DFT results

PBE force theorem, Monte Carlo gives orthorhombic Mn5 P2 Se2 [Pccm, #49] (transition: Néel) a Néel temperature from the magnetic force theorem of 616 K.
r2SCAN meta-GGA gives cubic As1 F6 Na1 Rb2 [Fm-3m, #225] a volume per atom of 16.1 Å³/atom.
r2SCAN+U gives Cs3Mo2Cl9 [R3m] a density of 3.51 g cm⁻³ and an E_hull (compound itself excluded from the hull) of -59 meV per atom.
r2SCAN meta-GGA predicts that SrZn2N2 [Pnma] has a formation enthalpy of -0.39 eV per atom.
HSEsol gives rhombohedral Br4 La1 Rb1 [R-3m, #166] a net magnetization of 0.00 Bohr magnetons per atom.
r2SCAN+U predicts that trigonal F6 Mn5 [P-31m, #162] has a density of 2.51 g cm⁻³ and an E_hull (compound itself excluded from the hull) of 399 meV per atom.
r2SCAN+rVV10 predicts that rhombohedral ordered Na2.5Li0.5Bi [R3m, #160] has a volume per atom of 25.6 Å³/atom.
r2SCAN meta-GGA gives cubic Cd2 Nb2 O7 [Fd-3m, #227] a formation enthalpy of -2.35 eV per atom.
DFT (PBE) gives orthorhombic Nb1 Pt1 Si1 [Pnma, #62] a compression modulus of 216 GPa.
DFT (PBE) predicts that hexagonal La3 Sb2 Te3 [P63/mcm, #193] has a formation enthalpy of -1.26 eV per atom.
DFT (PBE) gives ZrPdAuZn [P4/nmm] a formation enthalpy of -0.56 eV per atom.
r2SCAN+rVV10 predicts that ThMnPN [P4/nmm] has a rigidity modulus of 53 GPa and an E-modulus of 132 GPa.
r2SCAN meta-GGA gives tetragonal Cl1 F2 Fe1 [P42/mnm, #136] a formation enthalpy of -2.08 eV per atom.
r2SCAN meta-GGA predicts that tetragonal B2 Fe2 Y1 [I4/mmm, #139] (no spin) has a compression modulus of 126 GPa.
r2SCAN meta-GGA predicts that tetragonal As4 Ga2 Sn1 Zn1 [I-4, #82] has a volume per atom of 24.0 Å³/atom.
r2SCAN meta-GGA gives NbN [Fm-3m] a volume per atom of 10.7 Å³/atom. Measurements on it find a volume of 10.47 Å³/atom (diffraction).
HSE06 hybrid DFT gives orthorhombic ordered Rb1.5Na0.5Se [Ibam, #72] a calculated Eg of 2.74 eV.
r2SCAN+rVV10 gives rhombohedral Bi1 I1 Te1 [R3m, #160] a volume per atom of 38.9 Å³/atom.
r2SCAN+rVV10 predicts that triclinic H4 O9 S2 Sr1 [P-1, #2] has a volume per atom of 10.8 Å³/atom.
r2SCAN+rVV10 gives PdZr2S4 [Pm] (no spin) a density of 4.78 g cm⁻³ and a cohesive energy of 5.63 eV per atom.
DFT (PBE) gives tetragonal B1 Ca3 N3 [P4/mmm, #123] a density of 2.77 g cm⁻³, an E_hull (compound itself excluded from the hull) of -46 meV per atom and a cohesive energy of 5.04 eV per atom.
r2SCAN meta-GGA gives orthorhombic Cr1 Hf1 S2 [Cmcm, #63] a formation enthalpy of -1.27 eV per atom.
PBEsol+DMFT at 600 K, paramagnetic predicts that hexagonal SrMnO3 [P63/mmc, #194] (double counting: following, kelvin: 600) has a PM-phase electronic gap within DMFT of 2.2 eV, a DMFT long-time local moment along one axis in the paramagnetic state, maximum over sites of 2.9 Bohr magnetons and a maximum DMFT instantaneous local moment √⟨m_z²⟩ of 3.12 Bohr magnetons. Experimentally, SrMnO3 (4H hexagonal perovskite, P63/mmc) has a band gap of 2.5 eV (film, UV-Vis transmission).
HSE06 hybrid DFT predicts that cubic Al1 F6 K1 Tl2 [Fm-3m, #225] has a net magnetization of 0.00 Bohr magnetons per atom.